Within PET-OMAD-S (machine-learned potential), tetragonal barium molybdate (remark: without LO-TO splitting) is found to have a maximum zone-center phonon frequency (no LO-TO splitting) of 877 cm⁻¹. When BaMoO4 (I41/a) is measured, the highest zone-centre phonon is 892 cm⁻¹ (spontaneous Raman).